formula  symmetry  case  method  remark  result  measured
RuCo  R-3m, No. 166  -  r2SCAN+rVV10  not the ground state  magnetic moment 1.16 μB per atom  -
ordered SnS0.5Se0.5  -  nanosheet, uniaxial ΔL/L0 = +1.6% along the in-plane direction orthogonal to a shortest lattice vector  HSE06@PBE  -  calculated smallest direct gap 1.618 eV  -
calcite-type NiCO3  -  ferromagnetic  PBE  -  volume 9.2 Å³ per atom  NiCO3 (R-3c): volume = 9.05 Å³/atom (diffraction)
La4Fe3O10  I4/mmm  -  PBE+U  -  lattice constant a 3.980 Å; lattice constant c 28.15 Å  -